Calculated properties

crystal	space group	case	theory	result	measured
mercury chromite (HgCr$_{2}$O$_{4}$)	I4$_{1}$/amd	-	HISS	calculated minimum direct band gap 4.062 eV; maximum site-projected spin moment 2.499 μB	HgCr2O4 (Fd-3m): ordered moment 1.74 μB (for Cr, assuming a single magnetic phase, at a low temperature, by neutron diffraction, on a polycrystal)
La$_{3}$CuZrS$_{7}$	P6$_{3}$	-	HSE	calculated minimum direct band gap 2.943 eV; hole eff. mass (directional harmonic avg.) 1.177 m_0	-
ordered CdS$_{0.25}$Se$_{0.75}$	P3m1	-	LDA	calculated minimum direct band gap 0.414 eV	-
Zn4S3Se	P-4m2	-	HSE	calculated minimum direct band gap 3.086 eV	-
C$_{9}$H$_{6}$FNO$_{3}$Se	P-1	-	HSE06+D3	calculated minimum direct band gap 4.007 eV	-
CdHfN2	I41/amd	-	HSEsol	calculated minimum direct band gap 2.696 eV; hole eff. mass (directional harmonic avg.) 0.544 m_0	-
SO3	P6322	-	HSE	calculated minimum direct band gap 0.903 eV	-
Th$_{4}$N$_{2}$Bi$_{2}$SO	C222	under biaxial strain of +0.5% in the (100) plane	r²SCAN-L	calculated minimum direct band gap 0.454 eV	-
Ag$_{3}$AsSe$_{3}$	R3c	under biaxial strain of +0.75% in the (0001) plane	mBJ	calculated minimum direct band gap 1.543 eV	-
C$_{7}$H$_{13}$ClN$_{2}$O$_{5}$	P2$_{1}$/c	strained +2.4% in shear between [001] and [010]	HSE06+D3(BJ)	calculated minimum direct band gap 6.359 eV; tangential stress 0.061 GPa	-
Na2CaSiSe4	I-42m	-	MVS	calculated minimum direct band gap 3.266 eV	-
C$_{22}$H$_{12}$S$_{4}$	P-1	at 2 GPa	HSE06+D3	calculated minimum direct band gap 2.278 eV	-